Formula	Space group	System	Theory	Remark	Result	experimental value
trigonal Mn₂OSe	P3m1	at 1 GPa	N12	-	mean atomic volume 12.8 Å³/atom	-
MgMnCo4Au2N2	I4/mmm	-	HSE06 hybrid DFT	-	mean atomic volume 12.4 Å³/atom	-
triclinic AlPOSe₃	P1	-	MACE-MPA-0+D3(BJ) (machine-learned potential)	-	E_form -0.87 eV atom⁻¹	-
TiMo	Amm2	-	HSE06 hybrid DFT	-	density of states N(E) averaged over approximately EF ± 0.2 eV 0.667 states/eV per atom	-
monoclinic SnSi₃Ge₃C	Cm	-	optB86b-vdW	doubtful: it includes the strain energy of another functional's geometry	ΔE_mix vs. Cm SnSi₆C and Cm SnGe₆C 29.81 meV/atom	-
cubic CuAgLaCa	F4̄3m	-	HSE12	-	density of states N(E) averaged over approximately EF ± 0.2 eV 0.547 states/eV per atom; average Fermi velocity 5.983 10⁵ m/s	-
monoclinic Ba₄P₂IBr	P2/m	-	DFT (PBEsol)	doubtful	orientationally averaged electronic relative permittivity εr,∞ 6.020; directionally averaged long-wavelength refractive index 2.454	-
cubic spinel V₂CdO₄	-	-	PET-OMat-S (machine-learned potential)	not the ground state	mean atomic volume 12.4 Å³/atom	volume 11.74 Å³/atom (diffraction)
monoclinic Ga₂InBPN₃	Cm	-	r2SCAN meta-GGA	-	calculated lowest direct bandgap 0.165 eV	-
Hf2InN	R-3m	-	DFT (PBEsol)	-	mean atomic volume 16.4 Å³/atom	-
trigonal CrLi₂O₂	P3̄m1	-	DFT (PBEsol)	not the ground state	wavenumber of the lowest-lying optical phonon at the Brillouin zone centre (negative if imaginary) -104.5 cm⁻¹	-
tetragonal Pb₂HfSiO₈	I4̄m2	-	PET-OMat-S (machine-learned potential)	-	mean atomic volume 13.3 Å³/atom	-